Simulation summary

Calculations on rock salt NaCl(1 1 0) surface (7.9 Å thick layer) with GGA-PBE yield a conduction band minimum below the vacuum level of 2.03 eV. In the lab, NaCl (Fm-3m) shows an electron affinity of 0.8 eV (published photoelectric threshold minus luminescence-excitation gap). Calculations on hexagonal diamond Si(10-10) surface (10.0 Å film with H-terminated surfaces) with PBE0@PBE (remark: doubtful: differences from other cells or methods may come from unequal k-meshes, smearings or other settings) yield a computed direct band gap of 2.172 eV. Experiment gives bulk Si (Fd-3m) a smallest direct gap of 3.43 eV (0 K, at zone centre). With GGA-PBE, we obtain for β-Ge3N4(0001) surface (4.6 Å thick layer) a conduction band minimum below the vacuum level of 5.61 eV. Calculations on ordered W0.4Mo0.6(1 0 0) surface [C2/m, #12] (3.5 Å thick layer) with GGA-PBE (remark: doubtful: it includes the strain energy of another functional's geometry) yield a surface energy per unit area of 3.12 J m-2. With rev-vdW-DF2, we obtain for a 2D form of SnBiSbTe4 [R3m, #160] (1-layer) an IP of 5.17 eV. With PBE+D3(BJ), we obtain for Bi2Te3 [R-3m, #166] an a of 4.386 Å, a cell parameter along the c axis of 30.27 Å, a crystallographic density Dx of 7.909 g/cm^3, a mean nearest-neighbour distance of 3.104 Å and an average layer spacing d_avg of 10.09 Å. In the lab, it shows a = 4.38, c = 30.5 Å (rhombohedral) and a density of 7.862 g/cm³ (tellurobismuthite, Bi2Te2S type, 298 K, X-ray diffraction). Calculations on the neutral W vacancy in a sheet of WTe2 (simulation box of 36 atoms) with GGA-PBE yield a thickness between the outermost atoms of 4.223 Å, an average outward breathing displacement of the defect's nearest neighbours of -0.029 Å and a greatest distance moved by any host atom of 0.385 Å. With GGA-PBEsol, we obtain for N substituting for O (site 3 of 6) in Ta3NbO10 [Amm2] (1 in 20) a computed largest spacing between adjacent energy levels near the Fermi level of 1.258 eV and a computed highest occupied to lowest unoccupied eigenvalue gap of 0.631 eV.